First-principles data

| Formula | Space group | System | Theory | Calculated bandgap [eV] | lab value |
|---|---|---|---|---|---|
| Hf2ZrSe6 | P-31m | - | hybrid DFT (HSE06) | 1.14 | - |
| Mg3Ni2Sn | Fd-3m | - | hybrid DFT (HSE06) | 0.00 | - |
| Cd2InGaGe2N6 | P1 | - | DD-r2SCANH with spin-orbit coupling | 2.20 | - |
| ZrVSi | P4/nmm | - | DFT (r2SCAN) | 0.00 | - |
| AgBi12Ga11O48 | C2/m | no spin | hybrid DFT (HSE06) | 0.42 | - |
| La2W2O9 | P-1 | - | hybrid DFT (HSE06) | 4.63 | - |
| BaZrN2 | P4/nmm | - | hybrid DFT (HSE06) | 2.10 | band gap = 1.97 eV (polycrystal, optical absorption edge) |
| Zn3TeO6 | R-3 | - | hybrid DFT (HSE06) | 3.33 | - |
| MgInAlSiO6 | P2_1 | - | DD-RSH-CAM with spin-orbit coupling | 7.10 | - |
| hexagonal WSi2 | - | - | hybrid DFT (HSE06) | 0.43 | WSi2 (hexagonal, P6222): band gap = 0.4 eV (film, thermal gap from intrinsic region above 800 K, metastable phase, sheet resistivity vs temperature) |
| HgIn2O4 | Fd-3m | - | r2SCAN+rVV10 | 0.67 | - |
| cubic Hf3N4 | I-43d | - | hybrid DFT (HSE06) | 1.95 | band gap = 1.8 eV (cubic (c-Hf3N4)) |
| In6RuSi2O8 | Fm-3m | - | DFT (r2SCAN) | 0.45 | - |
| Ba8Sn3Sb4O24 | Cmmm | - | hybrid DFT (HSE06) | 1.97 | - |
| InAlI3 | P2_1/c | - | hybrid DFT (HSE06) | 3.15 | - |
| Zn3CrN4 | Pmn2_1 | - | hybrid DFT (HSE06) | 2.22 | - |
| Mn8Pt7B | I4/mmm | - | DFT (r2SCAN) | 0.00 | - |
| MgSiO3 | Pmma | - | hybrid DFT (HSE06) | 5.83 | MgSiO3 (enstatite, Pbca): band gap = 8.8 eV (300 K, normal-incidence specular reflectance) |
| Cd(OH)Cl | P-3m1 | - | r2SCAN+rVV10 | 2.56 | - |
| wurtzite-stannite Cu2MnGeSe4 | - | - | hybrid DFT (HSE06) | 1.32 | band gap = 1.48 eV |
| Ag2MgP2S6 | C2/c | - | r2SCAN+rVV10 | 2.90 | - |
| TlAg6V5F36 | C2/m | - | hybrid DFT (HSE06) | 0.83 | - |
| Mg3CuAu9Zn7 | Pmmm | - | DFT (r2SCAN) | 0.00 | - |
| SrTa2O6 | P4/m | - | hybrid DFT (HSE06) | 3.96 | SrTa2O6 (orthorhombic, Pnma): band gap = 4.4 eV |
| CuAl2PN4 | I-42m | - | DD-r2SCANH with spin-orbit coupling | 3.56 | - |
| Cs12Ag6BiTa5Te24 | F222 | - | hybrid DFT (HSE06) | 0.72 | - |
| B3AsO6 | P212121 | - | r2SCAN+rVV10 | 5.81 | - |
| Ga7GeTcSi7O28 | P1 | - | DFT (r2SCAN) | 1.76 | - |
| Li2MoTe2 | R-3c | - | r2SCAN+rVV10 | 1.46 | - |
| monoclinic Cu2SiS3 | Cc | - | DFT (r2SCAN) | 1.62 | band gap = 2.56 eV (powder) |
| TlBiS2 | R-3m | - | hybrid DFT (HSE06) | 0.84 | band gap = 0.4 eV |
| FeSi-type RuSi | P2_13 | - | r2SCAN+rVV10 | 0.30 | band gap = 0.26 eV (electrical transport) |